| Crystal | Space group | Case | Theory | Remark | Result | measured |
|---|---|---|---|---|---|---|
| Mg3Pb3Se5Te | P3m1 | on the lattice of Mg3Cd3Se5Te | r2SCAN meta-GGA | without LO-TO splitting | top zone-centre optical mode 330 1/cm | - |
| Zn₁₀PdCo | C2/m, #12 | - | DFT (PBEsol) | without LO-TO splitting | top zone-centre optical mode 231 1/cm | - |
| TaCo2Al | Fm-3m | - | r2SCAN meta-GGA | - | density of electronic states g(E) within roughly 0.2 eV on either side of the Fermi level 0.203 states/eV per atom; average vF 5.002 10⁵ m/s; electron spin polarization in an energy window around EF 100 %; highest spin moment of any atom 1.169 Bohr magnetons | ordered moment = 0.75 μB (for Co) |
| CSi₁₃ | R3m, #160 | - | r2SCAN meta-GGA | - | E_f 0.1 eV atom⁻¹ | - |
| BaRbSb | P6₃/mmc, #194 | - | r2SCAN meta-GGA | - | electron effective mass 0.30 mₑ | - |
| Zn₂SrP₄ | I4/mmm, #139 | - | r2SCAN meta-GGA | - | density of electronic states g(E) within roughly 0.2 eV on either side of the Fermi level 0.266 states/eV per atom | - |
| PdIr₃ | R3̄m, #166 | - | DFT (PBEsol) | - | calculated electronic band gap 0.0 eV | - |
| TiYNO₂ | I2₁2₁2₁, #24 | - | r2SCAN meta-GGA | - | E_f -3.0 eV atom⁻¹ | - |